First-principles data

crystal	symmetry	system	functional	remark	work function φ [eV]	expt.
stage-2 LiC12	-	two-dimensional structure, 1 layer	PBE+D3(BJ)	-	3.3	-
orthorhombic Ag2 Mg1 (001)	Cmcm	7.1 Å film	DFT-r2SCAN	doubtful: the k-mesh, or the interpolation on it, may be too coarse	4.2	-
monoclinic As1 P1 S6 V2	Cm	two-dimensional structure, 1 layer	PBE+D3(BJ)	doubtful	4.8	-
NiAs-type nickel monotelluride (11-20)	-	9.9 Å film	DFT-PBEsol	-	4.6	-
Ti (titanium)	-	(0001) thin film, about 9 Å thick, with Nb for the outermost Ti	DFT-PBE	-	4.8	-
CoFe	-	(110) film, about 10 Å thick, with Pt for the outermost Fe	DFT-PBEsol	-	5.5	-
1T-tantalum disulphide	-	two-dimensional structure, 3 layers	DFT (LDA)	-	5.3	TaS2 (P-3m1): work function = 5.2 eV
NbO2 (niobium(IV) oxide)	-	neutral Nb vacancy in a sheet, under +1% of biaxial strain in its plane, 36-atom cell	DFT-PBE	doubtful	6.6	-
hcp zinc metal (0001)	P63/mmc	7.4 Å film	DFT-PBEsol	-	4.4	work function = 4.4 eV (single crystal, (0001) face, photoemission)
VMn	Pm-3m	(110) surface, 10.2 Å film	DFT-PBE	doubtful	4.7	-
tetragonal In1 N2 Y1 (110)	P4/mmm	9.5 Å film	DFT-r2SCAN	-	3.8	-
L11 NiCu	R-3m	(10-10) surface, 5.7 Å film	DFT-PBEsol	-	4.9	-